First-principles data

## AlCd2NaS4 [I-42m], at the lattice parameters of NaMg2AlS4
vdW-DF3-opt2 results
remark: without LO-TO splitting
highest optical phonon frequency at Γ: 468 1/cm

## AuO [P42/mmc]
MACE-MPA-0 (machine-learned potential) results
remark: without LO-TO splitting
highest optical phonon frequency at Γ: 453 1/cm

## Cs2Cd2SSe2 [C2/m], -2% biaxial strain in the (100) plane
r2SCAN results
remark: without LO-TO splitting
highest optical phonon frequency at Γ: 336 1/cm

## AsO6SrV [P312]
PBEsol results
remark: without LO-TO splitting
highest optical phonon frequency at Γ: 716 1/cm

## Au2GaTi [Fm-3m]
PBEsol results
remark: without LO-TO splitting
highest optical phonon frequency at Γ: 163 1/cm

## Pt2S7Sn2Te [Cm], strained +1.8% in shear between [001] and [010]
PBEsol results
remark: without LO-TO splitting
highest optical phonon frequency at Γ: 333 1/cm

## I5K2P [I4mm]
PBEsol results
remark: without LO-TO splitting
highest optical phonon frequency at Γ: 334 1/cm

## HfSiO4 [I-4m2]
r2SCAN results
remark: without LO-TO splitting
highest optical phonon frequency at Γ: 811 1/cm
experiment: HfSiO4 (I41/amd): highest zone-centre phonon 1022 cm⁻¹ (powder, Raman spectroscopy)

## ISbZn [Cmcm]
PET-OMat-S+D3(BJ) (machine-learned potential) results
remark: without LO-TO splitting
highest optical phonon frequency at Γ: 226 1/cm

## Ga4MnRe3Si4 [I4mm]
PET-MAD-S 1.6 (machine-learned potential) results
remark: without LO-TO splitting
highest optical phonon frequency at Γ: 438 1/cm

## AsGe3P2 [C2/m]
PET-OMAD-S (machine-learned potential) results
remark: without LO-TO splitting
highest optical phonon frequency at Γ: 360 1/cm

## CdMn2SnO6 [R3], on the lattice of ZnMn2SnO6
PET-OMat-S (machine-learned potential) results
remark: without LO-TO splitting
highest optical phonon frequency at Γ: 610 1/cm